DFT results

Q: What does DFT (r2SCAN) give for MnCo2B2O6 in Pnnm?
A: The net moment is 0.1 μB per atom.

Q: What does GW (G0W0 from PBE) give for K2Te in Fm-3m (+1.8% shear strain between [001] and [110])?
A: The calculated band gap is 3.6 eV.

Q: What does DFT (PBE) give for CoNiSnSi in P4mm (remark: doubtful)?
A: The density of states within about 0.2 eV of the Fermi level is 0.634 states/eV per atom.

Task: estimate the rev-vdW-DF2 result for MoPtS4 in P-6m2.
Answer: volume 19 Å³ per atom

Task: estimate the GFN1-xTB (tight binding) result for SiGe in P3m1.
Answer: volume 23 Å³ per atom

Q: What does PW91 give for IrRu in P4/mmm (in the unit cell of IrMn)?
A: The density of states within about 0.4 eV of the Fermi level is 0.903 states/eV per atom.

Task: estimate the PBE+D3(BJ) result for As<sub>2</sub>Se<sub>3</sub> in C2/m (uniaxial [001] strain of +2%).
Answer: volume 23 Å³ per atom
In experiments on unstrained As2Se3 (C2/m), the volume is 23.13 Å³/atom (diffraction).

Task: estimate the DFT (r2SCAN) result for HfTaNb<sub>2</sub>N<sub>4</sub> in P2/m.
Answer: calculated band gap 0.0 eV

Q: What does optB88-vdW give for ZrNbN<sub>2</sub> in P-6m2 (under biaxial strain of +0.5% in the (0001) plane)?
A: The volume is 12 Å³ per atom.

Q: What does DFT (r2SCAN) give for Mg<sub>2</sub>Zn<sub>3</sub>O<sub>5</sub> in R3m (remark: doubtful: it includes the strain energy of another functional's geometry)?
A: The energy of formation is -2.1 eV per atom.

Q: What does DFT (r2SCAN) give for Ru<sub>2</sub>GeSi in P4/mmm (under biaxial strain of +1% in the (110) plane)?
A: The lattice constant a is 2.959 Å, the lattice constant c is 6.013 Å, the density is 9.556 g/cm³, the mean distance to the nearest neighbour is 2.542 Å, the shortest distance from Ru to its first shell of neighbours is 2.526 Å and the longest distance from Ru to its first shell of neighbours is 3.121 Å.

Q: What does r²SCANh give for ZnSnO3 in R32 (at 5 GPa)?
A: The calculated smallest direct gap is 2.932 eV.
Experimentally, ZnSnO3 (R-3) at ambient pressure has a band gap of 3.7 eV (powder, optical absorption).